* Li2W2P3Cl (#166): r²SCAN atomic volume 15.3 A^3/atom
* Cs3NiO3 (#11): r²SCAN calculated smallest direct gap 0.74 eV
* AcCrReO6 (#216): r²SCAN calculated density 8.11 g/cm3, energy relative to competing phases 90 meV atom⁻¹, cohesive energy 6.00 eV/atom, DOS at E_F 0.20 per eV per atom
* RbCuF4 (#140): r²SCAN calculated density 4.33 g/cm3, cohesive energy 3.56 eV/atom
* CdMnS2 (#156), element: Mn: r²SCAN+U+V average linear-response Hubbard U (r2SCAN) 5.40 eV, metal–ligand ⟨V⟩ (LR, r2SCAN) 0.29 eV
* CdPbPo2 (#156): r²SCAN+rVV10 net spin moment 0.00 μB per atom
* elpasolite Cs2KInF6 (#225): HSE06 E_f -2.86 eV/atom
* Gd4Mg2Pd3 (#65): r²SCAN net spin moment 0.00 μB per atom
* TlLaSe2 (#194): HSEsol atomic volume 31.6 A^3/atom
* CaLa2P2Cl2 (#166): PBE net spin moment 0.00 μB per atom
* FeNbI7 (#8): r²SCAN+U E_f -0.45 eV/atom
* Fe6NiSn (#166): r²SCAN atomic volume 12.8 A^3/atom
* β-B2O3 (Cmc21): PBE calculated density 3.02 g/cm3, energy relative to competing phases 44 meV atom⁻¹, cohesive energy 6.71 eV/atom; vs lab value: density = 3.11 g/cm³ (B2O3-II); B2O3 (phase not stated): cohesive energy = 6.18 eV per atom
* Cs2AgI7 (#139): PBEsol net spin moment 0.00 μB per atom
* FeMoO4 (#109): PBE+U energy of the lowest non-altermagnetic order relative to the lowest altermagnetic order 20.0 meV per magnetic atom, average altermagnetic (AM) splitting of opposite-spin bands 0.082 eV, maximum altermagnetic splitting ΔE_max 0.64 eV
* CrSe2 (I-42d): PBE atomic volume 27.7 A^3/atom
* Cu3Mo2Cl9 (Cm): r²SCAN E_f -0.89 eV/atom
* Ba2ZnN2 (#139): r²SCAN calculated smallest direct gap 0.76 eV
* NaBO2 (#122): PBE E_f -2.15 eV/atom; vs lab value: NaBO2 (R-3c): formation enthalpy = -977 kJ/mol (298 K)
* Ba3Ni2OsO9 (#160): r²SCAN+U maximum local magnetic moment 1.68 μB, magnetic polarization J 0.23 T, unsigned degree of spin polarisation at E_F 100 %, energy of the lowest non-ferromagnetic order relative to the ferromagnetic state 5 meV per magnetic atom
* Li3Ti2B6 (#187): r²SCAN modulus of elasticity in shear 58 GPa, E-modulus 138 GPa
* YSeF (#194): r²SCAN calculated density 4.18 g/cm3, energy relative to competing phases 81 meV atom⁻¹, cohesive energy 5.65 eV/atom
* KVO2 (#122): r²SCAN calculated density 3.27 g/cm3, energy relative to competing phases 98 meV atom⁻¹, cohesive energy 5.04 eV/atom
* Li3Pd4Sn11 (#38): r²SCAN atomic volume 20.9 A^3/atom
* KLiTe (P4/nmm): r²SCAN calculated density 3.20 g/cm3, energy relative to competing phases -57 meV atom⁻¹, cohesive energy 2.83 eV/atom
* KICl (#139): HSE06 calculated VBM–CBM gap 2.57 eV
* LuMgNi2P2 (#194): r²SCAN E_f -0.99 eV/atom
* (H3O)Cs2(HSO4)(SO4)·H2O (#1): r²SCAN net spin moment 0.00 μB per atom
* NiZrI6 (#146): r²SCAN+rVV10 atomic volume 36.0 A^3/atom
* Lu6VSb2 (#189), pair: Sb V: PET-OMATPES, in a cluster expansion on structures that the potential relaxed and DFT didn't (remark: or higher) order–disorder T_c (MLIP cluster expansion) 4000 K, temperature at which the structure becomes fully disordered in a cluster expansion trained on machine-learning potential energies 4000 K
* KZnAs (#129): PBE atomic volume 25.1 A^3/atom; vs lab value: KZnAs (P63/mmc): volume = 26.43 Å³/atom (diffraction)
* K2Sr2W3O12 (P1): r²SCAN calculated density 4.47 g/cm3, energy relative to competing phases 75 meV atom⁻¹, cohesive energy 5.96 eV/atom